We ran DFT (r2SCAN) on cubic NaAlSi (#216) and found that its volume is 20.4 Å³ per atom. In the lab, NaAlSi (P4/nmm) shows a volume of 21.03 Å³/atom (diffraction).

We ran r2SCAN+D4 on W3O2Cl14 (P-1) and found that its crystallographic density Dx is 3.81 g/cm^3 and its decomposition energy (negative if stable) is 16 meV/atom.

When orthorhombic BaY2O4 (#62) is calculated with DFT (r2SCAN), the crystallographic density Dx is 5.77 g/cm^3, the decomposition energy (negative if stable) is -29 meV/atom and the E_coh is 6.68 eV per atom.

We ran DFT (r2SCAN) on rhombohedral Ba3Sc4O9 (#148) and found that its crystallographic density Dx is 5.30 g/cm^3, its decomposition energy (negative if stable) is -15 meV/atom and its E_coh is 6.51 eV per atom.